{"compound": "Ge5TeSe4", "space_group": "C2/m", "system": "at 3 GPa", "method": "r2SCAN", "mean atomic volume [A^3/atom]": 22}
{"compound": "AgCu2Al5", "space_group": "Cm", "method": "r2SCAN", "mean atomic volume [A^3/atom]": 15}
{"compound": "spinel ZnGa2O4", "system": "+0.5% biaxial strain in the (001) plane", "method": "PBEsol", "mean atomic volume [A^3/atom]": 10}
{"compound": "NbMoTe4", "space_group": "Amm2", "system": "+1.6% uniaxial strain along [100]", "method": "rev-vdW-DF2", "mean atomic volume [A^3/atom]": 26}
{"compound": "BaTiSb2", "space_group": "Cmcm", "method": "SCAN+rVV10", "mean atomic volume [A^3/atom]": 31}
{"compound": "thiourea (CH4N2S)", "space_group": "Pnma", "system": "+1.2% uniaxial strain along [001]", "method": "HSE06+D3", "mean atomic volume [A^3/atom]": 11, "lab value": "unstrained CH4N2S (Pnma): volume 11.27 Å³/atom (diffraction)"}
{"compound": "UCo3", "space_group": "R-3m", "system": "+4.5% biaxial strain in the (0001) plane", "method": "CHGNet 0.3.0 (machine-learned potential)", "mean atomic volume [A^3/atom]": 14}
{"compound": "Hg2CuTi-type Mn2CuSi", "method": "OFR2", "remark": "doubtful", "mean atomic volume [A^3/atom]": 11}
{"compound": "Fe6PtNi", "space_group": "Fm-3m", "system": "+2.25% biaxial strain in the (110) plane", "method": "PBEsol", "mean atomic volume [A^3/atom]": 12}
{"compound": "Mo2RuTe4", "space_group": "P-1", "method": "PET-OMat-S (machine-learned potential)", "mean atomic volume [A^3/atom]": 26}
{"compound": "MgNiO2", "space_group": "Pmmm", "method": "PBEsol", "mean atomic volume [A^3/atom]": 9}
{"compound": "Cr2Mn3Al", "space_group": "P4/mmm", "system": "at 2.5 GPa", "method": "r2SCAN", "mean atomic volume [A^3/atom]": 11}